Computed values

Within PBE+D3, CdHgS₂ (cadmium mercury sulfide) (P-4m2) (remark: without LO-TO splitting) is found to have a highest zone-center phonon of 295 cm-1. MnCoNi6 (P4/mmm) was studied in PET-OMat-S (machine-learned potential) (remark: without LO-TO splitting), where its highest zone-center phonon equals 279 cm-1. Within DFT-r2SCAN, B2 AlNi (Pm-3m) (remark: without LO-TO splitting) is found to have a highest zone-center phonon of 311 cm-1. Within DFT-PBEsol, SnSiO₄ (Pc) (remark: without LO-TO splitting) is found to have a highest zone-center phonon of 1048 cm-1. Within DFT-PBE, B₂NP (P3m1) (remark: without LO-TO splitting) is found to have a highest zone-center phonon of 955 cm-1. Within MACE-MPA-0 (machine-learned potential), Si3Ge3P8 (Pm) (remark: without LO-TO splitting) is found to have a highest zone-center phonon of 483 cm-1. Within MACE-MPA-0 (machine-learned potential), ScAlO₃ (scandium aluminum oxide) (R3c) (remark: without LO-TO splitting) is found to have a highest zone-center phonon of 694 cm-1. GaAlN₂ (gallium aluminum nitride) (Pmc2₁) ([010] axis strained by -3%, remaining dimensions unchanged) was studied in DFT-PBEsol (remark: without LO-TO splitting), where its highest zone-center phonon equals 742 cm-1. K2Na2OI2 (I4/mmm) was studied in DFT-PBEsol (remark: without LO-TO splitting), where its highest zone-center phonon equals 385 cm-1. Within DFT (LDA), CsSbF₆ (R-3) (remark: without LO-TO splitting) is found to have a highest zone-center phonon of 646 cm-1. Within MACE-MPA-0 (machine-learned potential), Cd2Zn2S3Se (P3m1) (remark: without LO-TO splitting) is found to have a highest zone-center phonon of 302 cm-1. Within r2SCAN+D3(BJ), ZnSe (zinc selenide) (P4/nmm) ((001) plane strained biaxially by +1.5%) (remark: without LO-TO splitting) is found to have a highest zone-center phonon of 238 cm-1. Measurements on unstrained ZnSe (zinc blende, F-43m) find a highest zone-centre phonon of 205 cm⁻¹ (powder, 300 K, Raman scattering). Within rigid-ion Morse (force field), ZrTi3O8 (Cmmm) (+3% shear strain between [100] and [010]) (remark: without LO-TO splitting) is found to have a highest zone-center phonon of 918 cm-1. rock salt InN was studied in DFT (LDA) (remark: without LO-TO splitting), where its highest zone-center phonon equals 278 cm-1. When InN (F-43m) is measured, the highest zone-centre phonon is 457 cm⁻¹ (film, Raman scattering). Within DFT (LDA), cubic BN (under 4.5 GPa) (remark: without LO-TO splitting) is found to have a highest zone-center phonon of 1082 cm-1. In the lab, BN (zinc blende (cubic), F-43m) at ambient pressure shows a highest zone-centre phonon of 1056 cm⁻¹ (Raman scattering). Within DFT-PBE, WSe3 (Pm-3m) (remark: without LO-TO splitting) is found to have a highest zone-center phonon of 227 cm-1. Within DFT (LDA), rhombohedral graphite (C) (R-3m) (-1% biaxial strain in the (0001) plane) (remark: without LO-TO splitting) is found to have a highest zone-center phonon of 1661 cm-1. Experimentally, unstrained C (diamond, Fd-3m) has a highest zone-centre phonon of 1332 cm⁻¹ (single crystal, T2g, Raman). Within DFT-PBE, L12 InPt₃ (Pm-3m) (remark: without LO-TO splitting) is found to have a highest zone-center phonon of 174 cm-1. Within DFT-PBE, ScBiAl2O6 (R3) (-0.8% uniaxial strain along [0001]) (remark: without LO-TO splitting) is found to have a highest zone-center phonon of 696 cm-1. Within DFT-PBE, ZnPbSeTe (R3m) (with the lattice vectors of CdZnSeTe) (remark: without LO-TO splitting) is found to have a highest zone-center phonon of 233 cm-1. In₂S₃ (indium sulfide) (R-3c) was studied in PET-OMat-S (machine-learned potential) (remark: without LO-TO splitting), where its highest zone-center phonon equals 317 cm-1. Measurements on In2S3 (tetragonal defect spinel, I41/amd) find a highest zone-centre phonon of 367 cm⁻¹ (Raman scattering). the Ti-Nb-Cu-Al compound TiNbCu₄Al₂ (P4/mmm) was studied in PET-OMat-S (machine-learned potential) (remark: without LO-TO splitting), where its highest zone-center phonon equals 311 cm-1. Within PET-OMat-S (machine-learned potential), the Y-Hg compound YHg (Pm-3m) ((001) plane strained biaxially by -2%) (remark: without LO-TO splitting) is found to have a highest zone-center phonon of 95 cm-1. InBeP (P4/nmm) was studied in PET-OMat-S (machine-learned potential) (remark: without LO-TO splitting), where its highest zone-center phonon equals 520 cm-1. Within GFN1-xTB (tight binding), hcp Rh (P6₃/mmc) (+0.8% [11-20] uniaxial strain) (remark: without LO-TO splitting) is found to have a highest zone-center phonon of 183 cm-1. Ca₂TiSnO₆ (calcium titanium tin oxide) (P4/mmm) was studied in rigid-ion Morse (force field) (remark: without LO-TO splitting), where its highest zone-center phonon equals 861 cm-1. the Ca-Al compound CaAl₂ (I4/mmm) was studied in PET-OMAD-S (machine-learned potential) (remark: without LO-TO splitting), where its highest zone-center phonon equals 254 cm-1. HfCrN2 (Pmm2) was studied in PET-OMat-S (machine-learned potential) (remark: without LO-TO splitting), where its highest zone-center phonon equals 615 cm-1. Ag₂ClI (P4mm) was studied in PBE+D3(BJ) (remark: without LO-TO splitting), where its highest zone-center phonon equals 163 cm-1. GaIn₂PSb₂ (Imm2) ([100]–[001] shear strain: +1.8%) was studied in DFT-PBE (remark: without LO-TO splitting), where its highest zone-center phonon equals 289 cm-1. Within DFT-PBEsol, tetragonal LiBO₂ (-1.5% [001] uniaxial strain) (remark: without LO-TO splitting) is found to have a highest zone-center phonon of 961 cm-1. the Na-Tl compound NaTl (Fd-3m) was studied in r2SCAN+SOC (remark: without LO-TO splitting), where its highest zone-center phonon equals 157 cm-1.